## Al2IrRu3Ta2 in P4mm
DFT-HSE06 results
calculated energy band gap: 0.00 eV

## InPt2U2(100) slab in P42/mnm, 14.8 Å thick
DFT (LDA) results
calculated energy band gap: 0.00 eV
measured: bulk InPt2U2 (P42/mnm): band gap = 0 eV (metallic, no gap)

## ordered CdS0.75Te0.25(010) slab in Cm, 8.5 Å thick
DFT-PBEsol results
calculated energy band gap: 1.68 eV

## SrAg2AlSe4 in I222
HSE03 results
calculated energy band gap: 0.00 eV

## Ti4C2GeSn(11-20) slab in P-6m2, 6.2 Å thick
DFT-HSE06 results
calculated energy band gap: 0.00 eV

## CdAlCl4 in P-1
HSE06+D3 results
calculated energy band gap: 3.81 eV

## GaCoIrSc(110) slab in F-43m, 6.4 Å thick
DFT-HSE06 results
calculated energy band gap: 0.00 eV

## Ga3RhSc3Si2 in P-62m
HSE12 results
calculated energy band gap: 0.00 eV